Calculated properties

the TaMnGe4 (100) surface in C2/m, no. 12 (d_slab = 16.5 Å) was studied in DFT (PBEsol), where its mean distance to the closest neighbouring atom equals 2.602 Å, its geometric slab thickness excluding atomic radii equals 15.12 Å and its minimum interatomic distance equals 2.498 Å.

Within rVV10, NbMo2WSe8 in Pmm2, no. 25 is found to have a V/N of 21.7 Å3/atom.

The neutral B_Al defect (site 2 of 2) in AlB2As2P in P3m1, no. 156 (supercell of 48 atoms) was studied in DFT (PBE), where its density of states within about 0.4 eV of the Fermi energy equals 0.094 states/eV per atom.

Within PW91, a film, in (100) orientation, of InGaAlAs3 (film thickness ca. 8 Å, Miller indices {100} referred to the underlying tetragonal lattice) is found to have a calculated minimum vertical band gap of 1.140 eV.

Within DFT (PBE), ordered Sn0.4Ge0.6Se0.2Te0.8 in Cm, no. 8 is found to have a B0 of 29 GPa.

Within HSE06@PBE, the Y2SSe2 (11-20) surface in P-6m2, no. 187 (d_slab = 6.6 Å) is found to have a calculated electronic band gap of 1.36 eV.

The P_Se defect (next to 3 Sb) in a sheet of BiSbSe3 (substituted fraction x = 1/21) was studied in DFT (PBEsol) (remark: doubtful: the moment doesn't fit the electron count, so bands are partly filled on this k-mesh), where its total spin moment per cell equals 0.503 μ_B and its max. atomic spin moment ms equals 0.034 μ_B.

Within DFT (PBE), the Al_Zn defect (site 2 of 3) in MgCd2Zn3O6 in P3m1, no. 156 (substituted fraction x = 1/9) is found to have a substitution energy of -3.60 eV.

the scheelite-type PbWO4 (001) surface in I4_1/a, no. 88 (d_slab = 11.9 Å) was studied in DFT (PBE), where its calculated electronic band gap equals 2.93 eV. As measured, bulk PbWO4 (I41/a) has an optical gap of 4.2 eV (room-temperature reflectance maximum).

Within DFT (PBEsol), Sn in Cmce, no. 64 is found to have a density of states within about 0.4 eV of the Fermi energy of 0.563 states/eV per atom.

the PbCa2F6 (10-10) surface in P-3m1, no. 164 (d_slab = 6.8 Å) was studied in PBEsol+D3(BJ), where its electron affinity equals 1.92 eV.

Within DFT (PBE), a neutral O interstitial in TiMoN2 in P-6m2 (36-atom cell) is found to have a maximum host-atom displacement of 0.560 Å.

The neutral V_N defect (site 2 of 2) in Hf5CN4 in Immm, no. 71 (supercell of 30 atoms) was studied in LAK, where its density of states within about 0.4 eV of the Fermi energy equals 0.260 states/eV per atom.

PbHgSe2 in R3m, no. 160 was studied in DFT-LDA, where its E_f equals -0.16 eV per atom.

the monoclinic GaAlO3 (100) surface (d_slab = 5.9 Å) was studied in HSE06@PBE, where its electron affinity equals 3.48 eV.

Within PET-OMat-S (machine-learned potential), Na4BaS2I2 in P4/mmm, no. 123 is found to have a modulus of rigidity (Hill average) of 8.35 GPa, a Hill Young's modulus EH of 21.76 GPa, a C11 of 33.78 GPa, a C12 of 15.61 GPa, a C13 of 11.25 GPa and a C33 of 24.63 GPa.

Within DFT-LDA, ordered Ba0.5Ca0.5AlGa3 in C222, no. 21 (remark: doubtful: it includes the strain energy of another functional's geometry) is found to have an alloy formation enthalpy from the Cmmm parent compounds BaCaAl8 and BaCaGa8 of -26.18 meV/atom.

Within r2SCAN meta-GGA, a neutral O interstitial in Sr3CuFe2O6 in P4/mmm (48-atom cell) is found to have a density of states within about 0.4 eV of the Fermi energy of 0.234 states/eV per atom, a spin polarization P close to the Fermi level of -45.86 % and a max. atomic spin moment ms of 3.259 μ_B.

A film, in (0001) orientation, of Al2O3 (~11 Å thick, outermost Al replaced by Y) was studied in DFT (PBE), where its ionization potential equals 1.71 eV.

Within HSE06 hybrid DFT, a 2D sheet of As2Se3 in P2_1/c, no. 14 (2-layer) is found to have an ionization potential of 5.58 eV.

A sheet of SnCuO2 in P4mm (2 layers) was studied in r²SCAN+D3(BJ)-ATM, where its energy of cleavage equals 0.27 J/m^2.

A 2D sheet of 2H-SnS2 (3-layer) was studied in DFT-LDA, where its calculated electronic band gap equals 1.29 eV. In the lab, SnS2 (P-3m1) shows a band gap of 2.27 eV (monolayer).

MoSeTe in P-3m1, no. 164 was studied in rev-vdW-DF2 (remark: doubtful), where its lattice constant c equals 13.55 Å.

Within DFT (PBEsol), the (0001) surface of α-quartz GeO2 in P3221 (5.7 Å film) is found to have an electron affinity of 6.05 eV.

Within DFT (PBEsol), a neutral O vacancy (5-fold site) in YAlO3 in Imma (40-atom cell) is found to have a calculated widest DOS gap near the Fermi level EF of 2.593 eV and a calculated E_LUMO − E_HOMO of 1.722 eV.

Within r2SCAN meta-GGA, the (001) surface plane of monteponite (CdO) (d_slab = 7.1 Å) is found to have an ionization potential of 4.99 eV.

CsRbPdHgI6 in I-4m2, no. 119 was studied in DFT (PBE), where its Γ-point frequency of the computational cell's topmost phonon branch equals 190.5 cm⁻¹.

SrLi in Pm-3m was studied in PET-OMAD-S (machine-learned potential), where its V/N equals 36.5 Å3/atom.

A 2D sheet of ordered In0.5Ga0.5Te0.5Se0.25S0.25 was studied in DFT (PBE), where its electron affinity equals 4.31 eV.

Within rev-vdW-DF2, PtSeTe in P3m1 is found to have a density of states within about 0.2 eV of the Fermi energy of 0.344 states/eV per atom and an average electron speed at the Fermi level of 5.105 10⁵ m/s.

ordered Sn0.5Ge0.5Bi2Se4 in Cm, no. 8 was studied in PET-OMAD-S+D3(BJ) (machine-learned potential), where its B0 equals 40 GPa.

Within DFT (PBEsol), PtPd2 in P-3m1, no. 164 is found to have a lattice parameter a of 2.744 Å and a lattice constant c of 6.744 Å.